{"compound": "O6SnTiZn2", "space_group": "R3, No. 146", "method": "rigid-ion Morse (force field)", "θD from the mean sound velocity [K]": 610.5}
{"compound": "Ag2GeSeTe2", "space_group": "Cm, No. 8", "system": "substitutional boron on the germanium site (B_Ge), substituted fraction x = 1/6", "method": "PET-OMAD-S (machine-learned potential)", "ΔE_sub [eV]": 0.97}
{"compound": "hexagonal SnTi3", "system": "substitutional gallium on the tin site (Ga_Sn), substituted fraction x = 1/6", "method": "GGA-PBEsol", "ΔE_sub [eV]": 0.09}
{"compound": "Ag2GeMgSe4", "space_group": "I-4, No. 82", "method": "HISS", "effective mass of electrons [m_0]": 0.16}
{"compound": "F4FeMg", "space_group": "C2/c, No. 15", "system": "substitutional oxygen on the fluorine site (O_F) (next to 1 Fe and 2 Mg), substituted fraction x = 1/16", "method": "r²SCAN", "ΔE_sub [eV]": 1.53}
{"compound": "B3C4Lu4", "space_group": "P2/m, No. 10", "system": "neutral lutetium vacancy (V_Lu) (11-fold site), 44 atoms/cell", "method": "GGA-PBEsol", "mean outward relaxation of the nearest neighbours around the defect [Å]": 0.069, "largest displacement of a host atom [Å]": 0.314}
{"compound": "Bi2MnO6Zn", "space_group": "R3, No. 146", "system": "neutral bismuth vacancy (V_Bi) (site 2 of 2), 30 atoms/cell", "method": "DD-PBE0", "calculated max. energy gap near EF [eV]": 0.836, "calculated energy gap between occupied and unoccupied states [eV]": 0.836, "total magnetization of the cell [μB]": 6, "largest single-site spin moment (m_max) [μB]": 2.797}
{"compound": "Heusler Pd2SnTi", "space_group": "Fm-3m, No. 225", "method": "r²SCAN", "E_f [eV per atom]": -0.62}
{"compound": "MoSiZr(100) slab", "space_group": "Pnma, No. 62", "system": "10.4 Å thick", "method": "HSE", "E_vac − EF [eV]": 2.92}
{"compound": "CdCu2S2Se2Sn", "space_group": "Fmm2, No. 42", "system": "substitutional bismuth on the tin site (Bi_Sn), substituted fraction x = 1/4", "method": "LDA", "calculated energy gap between occupied and unoccupied states [eV]": 0.000}
{"compound": "Zr2Sn6S11BrTe4", "space_group": "Cm", "method": "r2SCAN+SOC", "N(E) within ~0.4 eV of EF [states/eV per atom]": 0.227}
{"compound": "Fe2Pt9Sc", "space_group": "P4/mmm, No. 123", "method": "PET-OMat-S (machine-learned potential)", "remark": "not the ground state", "Hill-averaged shear modulus GH [GPa]": 81.70, "VRH Young's modulus [GPa]": 215.4, "C11 [GPa]": 270.0, "C12 [GPa]": 162.0, "C13 [GPa]": 161.3, "C33 [GPa]": 267.3}
{"compound": "AsBa2Pt6Si(11-20) slab", "space_group": "R-3m, No. 166", "system": "13.4 Å thick", "method": "HISS", "N(E) within ~0.2 eV of EF [states/eV per atom]": 0.116}
{"compound": "In4N6ScY", "space_group": "C2/m, No. 12", "method": "LDA", "E_f [eV per atom]": -0.92}
{"compound": "NbNi8", "space_group": "I4/mmm, No. 139", "method": "GGA-PBEsol", "speed of sound (shear waves, polycrystal) [km/s]": 3.149, "θD from the mean sound velocity [K]": 471.8}
{"compound": "MgTi", "space_group": "P4/nmm", "system": "Zn substituting for Mg, 1 in 18", "method": "r2SCAN+rVV10", "remark": "doubtful: it includes the strain energy of another functional's geometry", "ΔE_sub [eV]": -0.27}
{"compound": "chalcopyrite-ordered In0.5Ga0.5As(110) slab", "system": "12.5 Å thick", "method": "r²SCAN", "E_vac − E_CBM [eV]": 4.02}
{"compound": "antimonselite (Sb2Se3)", "system": "nanosheet, 2L", "method": "HSE06@PBE", "calculated VBM–CBM gap [eV]": 1.22, "experiment": "bulk Sb2Se3 (orthorhombic, (Sb2Se3)n ribbons along c, Pnma): band gap = 1.29 eV (single crystal, 300 K, optical absorption)"}
{"compound": "Al6ScTi", "space_group": "P4/mmm, No. 123", "system": "substitutional gallium on the aluminum site (Ga_Al) (next to 8 Al, 2 Sc and 2 Ti), substituted fraction x = 1/24", "method": "PET-OMAD-S (machine-learned potential)", "ΔE_sub [eV]": -0.10}
{"compound": "HfMg3Ni4", "space_group": "P4/mmm, No. 123", "system": "neutral magnesium vacancy (V_Mg) (next to 1 Hf, 5 Mg and 8 Ni), 32-atom supercell, referenced to the pure elements", "method": "SOGGA", "remark": "doubtful: it includes the strain energy of another functional's geometry", "formation enthalpy [eV]": 2.48}
{"compound": "As2CuPdSr2", "space_group": "P-6m2, No. 187", "system": "substitutional lanthanum on the strontium site (La_Sr), substituted fraction x = 1/8", "method": "OFR2", "remark": "doubtful", "N(E) within ~0.4 eV of EF [states/eV per atom]": 0.208}
{"compound": "GeTaV", "space_group": "P4/nmm, No. 129", "method": "r²SCAN", "lattice constant a [Å]": 3.589, "length of lattice vector c [Å]": 7.072}
{"compound": "Cd6S5Se", "space_group": "P-4m2, No. 115", "method": "r²SCAN", "lattice constant a [Å]": 4.192, "length of lattice vector c [Å]": 17.76}
{"compound": "RuIr2NiAl4", "space_group": "P4mm", "system": "(110) surface, 6.3 Å film", "method": "r²SCAN", "specific surface energy [J m⁻²]": 2.21}